Formula; Space group; System; Theory; Theoretical minimum direct band gap [eV]; experiment
sulfur dioxide (SO₂); Aea2; -; HISS+SOC; 5.676; -
Sn₃GeO₈; R3̄; -; MS2; 1.276; -
HRhS₂; Pmn2₁; +2% biaxial strain parallel to (010); vdW-DF-cx; 0.453; -
Ag₂HgSiS₄; Pmn2₁; -; HSE06 hybrid DFT; 1.702; -
antiperovskite Mg₃NSb; -; +0.8% biaxial strain parallel to (001); r2SCAN meta-GGA; 1.231; Mg3NSb (Pm-3m): smallest direct gap 1.3 eV (film, 295 K, optical absorption onset)
SnPtS₂Se₂; P3m1; -; QSGW; 2.105; -
Cs₄Na₂AsP; P6̄m2; -; r2SCAN meta-GGA; 0.766; -
NaPt2S3; R-3m; -; DFT-LDA; 0.877; -
MgPb2Zn2Se5; I-4m2; -; LAK; 1.437; -
potassium tantalate (KTaO₃); Pm3̄m; P4mm starting geometry; HSE06 hybrid DFT; 4.173; smallest direct gap 4.35 eV (single crystal, spectroscopic ellipsometry)
AlSbF6; C2/m; -; DFT-LDA; 4.663; -
Na₂Rb₂SSe; P4mm; -; HSE06 hybrid DFT; 2.349; -
cinnabar (mercury sulfide); -; -; HSE06+D3(BJ); 2.322; band gap 2.0 eV (red form)
BaSr₂As₂; P3̄m1; -; PBEsol+D3; 1.544; -
Be₃CdS₂Se₂; R3m; -; WC; 1.195; -
Mg₂SeTe; I4̄2d; -; HSE06 hybrid DFT; 3.205; -